Calculated properties

Formula, Symmetry, System, Method, Result, observed
CaCoF5, C2/m, -2% biaxial strain in the (001) plane, HSE06, theoretical Eg 4.4 eV, -
Sc2SnN, "P63/mmc, No. 194", -, SG4, formation enthalpy -1.4 eV/atom, -
MgIn2SiN4, "I-42m, No. 121", -, r2SCAN, single-crystal elastic constant C33 200.5 GPa; single-crystal elastic constant C44 117.0 GPa; Poisson's ratio (Hill) 0.291; longitudinal sound velocity vl (polycrystalline) 6.989 km/s; transverse acoustic velocity vT in polycrystalline form 3.797 km/s; Debye temperature from elastic constants 537.1 K, -
GePb2C2Sn, "I-4m2, No. 119", -, HSE06, V/N 22 Å³/atom, -
Mo6SnPb, "Pm-3, No. 200", biaxially strained by -1.5% in the (001) plane, r2SCAN, D_calc 11.32 g/cm³; average distance from each atom to its closest neighbor 2.589 Å; min. Sn–1NN distance 2.820 Å; d_max from Sn to its first coordination shell 2.872 Å; lattice strain perpendicular to the (001) planes 1.085 %, -
Ti2ZrSe5Te, "P3m1, No. 156", biaxially strained by -1.5% in the (0001) plane, HSE06, theoretical Eg 0.0 eV, -
NbCo5, "Cmmm, No. 65", spin-unpolarized, MS-PBEl, theoretical Eg 0.0 eV, -
C10H4N2S2, P21/c, +2% biaxial strain in the (010) plane, PET-OMat-S+D3(BJ) (machine-learned potential), V/N 12 Å³/atom, "unstrained C10H4N2S2 (P21/c): volume 12.86 Å³/atom (293 K, diffraction)"